Computed values

Q: What does PET-OMat-S (machine-learned potential) give for ordered Sn0.75Ge0.25O2 (space group C2/m) (uniaxial strain ∥ [010]: -1.6%)?
A: The volume is 11.8 Å3/atom.

Q: What does PBE+D3 give for HAlO2 (space group Pmn21) (pressure: 5 GPa)?
A: The volume is 6.9 Å3/atom.
As measured, HAlO2 (Pmn21) at ambient pressure has a volume of 7.05 Å³/atom (diffraction).

Task: estimate the rigid-ion Morse (force field) result for Sn3SiO8 (space group Cmmm).
Answer: volume 11.0 Å3/atom

Q: What does Tersoff (force field) give for Si4C (space group C2/m) (at 3 GPa) (remark: doubtful: it relaxed to a cell whose proportions differ from the given one's by over 8%)?
A: The volume is 15.3 Å3/atom.